{"formula": "Ga3AlSb3As", "sg": "Amm2", "xc": "CHGNet 0.3.0 (machine-learned potential)", "volume [Å³ per atom]": 28.0}
{"formula": "Si", "sg": "Ia-3", "case": "biaxially strained by +1.5% in the (001) plane", "xc": "LDA", "remark": "without LO-TO splitting", "ω_max(Γ) [cm^-1]": 448, "experimental value": "unstrained Si (diamond cubic, Fd-3m): highest zone-centre phonon = 520 cm⁻¹ (single crystal, micro-Raman)"}
{"formula": "NbVC", "sg": "P3m1", "xc": "vdW-DF-cx", "electronic DOS in a window of about ±0.2 eV centered on the Fermi energy [states/eV per atom]": 0.563}
{"formula": "WC-type TaN", "case": "biaxially strained by -3% in the (0001) plane", "xc": "PBEsol", "a-axis lattice constant [Å]": 2.835, "c lattice constant [Å]": 2.906, "density [g cm⁻³]": 16.00, "average nearest-neighbour interatomic distance [Å]": 2.189, "shortest N–neighbor distance in the first coordination shell [Å]": 2.189, "longest N bond length in the first coordination shell [Å]": 2.189, "experimental value": "unstrained TaN (P-6m2): a = 2.938, c = 2.883 Å (diffraction); unstrained TaN (hexagonal, P-62m): density = 14.36 g/cm³ (theoretical (X-ray) density)"}
{"formula": "Au5Pd3Sn8", "sg": "P-3m1", "case": "biaxially strained by +1.5% in the (0001) plane", "xc": "r2SCAN", "strain along the (0001) plane normal [%]": -1.426}
{"formula": "HfO2", "sg": "P42/mnm", "case": "on the lattice of TiO2", "xc": "GW (G₀W₀@PBE)", "calculated E_gap [eV]": 6.02, "experimental value": "unstrained HfO2 (amorphous): band gap = 5.7 eV (electron energy loss spectroscopy)"}
{"formula": "LaLuAl2O6", "sg": "I-42m", "case": "+3.6% uniaxial strain along [001]", "xc": "PBEsol", "calculated E_gap [eV]": 3.46}
{"formula": "Ga3InAlN5", "sg": "Cm", "xc": "PET-OMAD-S+D3(BJ) (machine-learned potential)", "ΔH_f [eV/atom]": -0.43}
{"formula": "Ru2PtNi", "sg": "P3m1", "case": "biaxially strained by -1% in the (0001) plane", "xc": "LDA", "remark": "doubtful: the average over energy may be far from the value at the Fermi level itself, and can even change the other way", "electronic DOS in a window of about ±0.2 eV centered on the Fermi energy [states/eV per atom]": 1.294}
{"formula": "CaF2-type CoSi2", "case": "-2.25% equibiaxial strain in (111), other strain components zero", "xc": "PBEsol", "average nearest-neighbour interatomic distance [Å]": 2.261, "shortest Co–neighbor distance in the first coordination shell [Å]": 2.261, "longest Co bond length in the first coordination shell [Å]": 2.281}
{"formula": "MnCo3", "sg": "P4/mmm", "xc": "PBEsol", "volume [Å³ per atom]": 11.0}
{"formula": "FeCoB2", "sg": "Pmn2_1", "xc": "PBE", "a-axis lattice constant [Å]": 2.991, "unit cell dimension b [Å]": 5.314, "c lattice constant [Å]": 3.960, "density [g cm⁻³]": 7.196, "average nearest-neighbour interatomic distance [Å]": 1.960, "shortest Co–neighbor distance in the first coordination shell [Å]": 2.093}
{"formula": "FeCd13", "sg": "C2/m", "case": "-3% axial strain in the [010] direction", "xc": "PBEsol", "remark": "doubtful", "elastic strain energy [meV atom⁻¹]": 2.083}
{"formula": "BaCr2P2O10", "sg": "Fddd", "xc": "r2SCAN", "net magnetic moment μ [μB per atom]": 0.27}
{"formula": "Mg6AuCu", "sg": "P4/mmm", "xc": "PET-OMat-S (machine-learned potential)", "G_H [GPa]": 13.76, "modulus of elasticity (Hill average) [GPa]": 37.67, "elastic constant C11 [GPa]": 54.67, "elastic constant C12 [GPa]": 44.36, "elastic constant C13 [GPa]": 46.90, "elastic constant C33 [GPa]": 47.89}
{"formula": "ordered Hf0.6Zr0.4N", "sg": "R-3m", "xc": "r2SCAN", "a-axis lattice constant [Å]": 3.208, "c lattice constant [Å]": 39.49, "density [g cm⁻³]": 11.15, "average nearest-neighbour interatomic distance [Å]": 2.247, "shortest Zr–neighbor distance in the first coordination shell [Å]": 2.313, "longest Zr bond length in the first coordination shell [Å]": 2.323}